* CuPt-ordered InGaP2 (R3m), +0.75% biaxial strain in the (0001) plane: GGA-PBE hole mass (harmonic mean over directions) 0.139 m_e, energy relative to the unstrained cell 1.079 meV/atom, mean in-plane stress, positive in tension 1.044 GPa
* rutile SnO2, +3% (001) biaxial strain: rigid-ion Morse (force field) volume 12 Å³ per atom; vs experiment: unstrained SnO2 (P42/mnm): volume 11.97 Å³/atom (diffraction)
* Ge3Si3N8 (C2), +0.5% uniaxial strain along [100]: GLLB-SC (remark: doubtful) hole mass (harmonic mean over directions) 1.519 m_e
* RuCu2 (#225), fixed CoCu2 cell: r2SCAN meta-GGA (remark: doubtful) density of states within about 0.2 eV of the Fermi level 0.380 states/eV per atom, spin polarisation near the Fermi level -46.91 %
* Y2GeTiO6 (#155): PW91 hole mass (harmonic mean over directions) 2.795 m_e
* CuAl2 (#139): GGA-PBEsol elastic constant C13 70.03 GPa, elastic constant C33 165.1 GPa, elastic constant C44 6.39 GPa, Poisson's ratio (Hill average) 0.406; vs experiment: CuAl2 (I4/mcm): Poisson's ratio 0.34
* Ba5Cl2Br8 (#85): GGA-PBEsol calculated smallest direct gap 4.339 eV
* MgZn5Se6 (#146): MACE-MPA-0 (machine-learned potential) volume 24 Å³ per atom
* Ti8Ge7C (#216): GGA-PBEsol lowest optical phonon at the zone centre (negative if imaginary) -90.55 cm⁻¹
* Zn4STe2Se (#25): DFT-LDA hole mass (harmonic mean over directions) 0.207 m_e
* MoCoCu2 (Amm2), +1% uniaxial strain along [100]: SevenNet-0 (machine-learned potential) volume 13 Å³ per atom
* AgBr (#225), fixed AgCl cell: SCAN (remark: without LO-TO splitting) highest zone-center phonon 126 cm⁻¹; vs experiment: unstrained AgBr (rock-salt, Fm-3m): zone-centre TO phonon 79.6 cm⁻¹
* KFeGeO4 (#159): PBE+U lattice constant a 5.444 Å, lattice constant c 9.393 Å
* W2S3Se (P3m1): GGA-PBE (remark: doubtful: it includes the strain energy of another functional's geometry) formation energy -0.7 eV per atom
* CuPt-ordered In2AsSb (#160): GGA-PBE volume 33 Å³ per atom
* SnSi3Ge4 (#8), +1.6% biaxial strain in (001), no Poisson relaxation: r2SCAN meta-GGA calculated band gap 0.3 eV
* LuCo3B2 (#191): WC density of states within about 0.2 eV of the Fermi level 0.572 states/eV per atom
* ScAl3N4 (#221), ε_[110] = +3%, uniaxial: DFT-LDA calculated smallest direct gap 1.675 eV
* Ga4PAs3 (#8): rSCAN volume 22 Å³ per atom
* Ge2N2O (#44), ε_[010] = +1.5%, uniaxial: GGA-PBE longest distance from Ge to its first shell of neighbours 1.868 Å, mean transverse strain -0.284 %
* MgAgCd2 (#225): PET-OMat-S (machine-learned potential) lowest optical phonon at the zone centre (negative if imaginary) 91.93 cm⁻¹
* TlAlH4 (#15): SevenNet-l3i5 (machine-learned potential) bulk modulus 27 GPa
* Ba2ZrTiO6 (#225): GGA-PBEsol calculated smallest direct gap 2.336 eV
* B4N3As (#156): GGA-PBEsol density 4.460 g/cm³, mean distance to the nearest neighbour 1.618 Å, lattice constant a 2.701 Å, lattice constant c 9.439 Å, mean distance from the As site to its 4 nearest neighbours 1.974 Å